Calculated properties

Crystal, Space group, Case, measured, Method, Computed band-gap energy [eV]
Ge2COS, Cc, (001) in-plane biaxial strain of +0.75%, -, PBE0@PBE, 3.1
ScAlIn2N4, P2/m, (001) in-plane biaxial strain of -1%, -, GGA-PBE, 0.8
A-type Lu2O3, P-3m1, "+1.5% biaxial strain in the (0001) plane, other dimensions held", unstrained Lu2O3 (Ia-3): band gap = 5.5 eV (optical edge), HSE06@PBE, 5.6
HfTi3N4, Cmmm, applied [100]–[010] shear of +0.75%, -, r2SCAN meta-GGA, 0.0
ZrTiO4, I-4m2, -, "ZrTiO4 (alloy, Pbcn): band gap = 3.65 eV (diffuse reflectance at room temperature)", PBEsol+U, 2.5
ScAlO3, R3c, -, -, DFT-LDA, 4.8
alpha-LiAlO2, R-3m, -, -, GW (G0W0@PBE), 9.3
InGaAl2P4, P3m1, "+3% (0001) biaxial strain, out-of-plane dimension fixed", -, PBE0, 2.3
bcc Cs, -, uniaxial strain ∥ [001]: -1.6%, "unstrained Cs (bcc, Im-3m): band gap = 0 eV (a metal, no gap)", vdW-DF2, 0.0
BaTeF6, Fdd2, +2% uniaxial strain along [010], -, HSE06@PBE, 7.2
SiCO4, P21, -, -, r2SCAN meta-GGA, 7.3
Mo2Co, Fm-3m, at 1.5 GPa, -, GGA-PBEsol, 0.0
Na2KS3, Amm2, -, -, HSE06@PBE, 2.2
TiGe, F-43m, -, -, HSE06 hybrid DFT, 0.6
Cs4Au6S5, P31m, -, -, HSE06 hybrid DFT, 3.2
fcc Ir, -, -, "band gap = 0 eV (a metal, no gap)", PBE+SOC, 0.0
PbSnSe2, R-3m, -, -, HSE06 hybrid DFT, 0.4
Al3PAsSb, P3m1, under 8 GPa pressure, -, HSE06@PBE, 0.8
Pd3TeO6, R3, -, -, LDA+U, 0.0
MgZnW2O8, P2, under 4 GPa pressure, -, GGA-PBE, 3.1
CsKSiF6, F-43m, uniaxial strain ∥ [110]: +0.75%, -, DFT-LDA, 6.9
ScAl3N4, P3m1, -, -, GW (G0W0@PBE), 4.5
Mg3ZnS4, C2/m, -, -, DFT-LDA, 1.5
BiSb3Te6, Pm, -, "BiSb3Te6 (alloy, R-3m): band gap = 0.17 eV (FTIR absorption edge)", PBEsol0, 0.8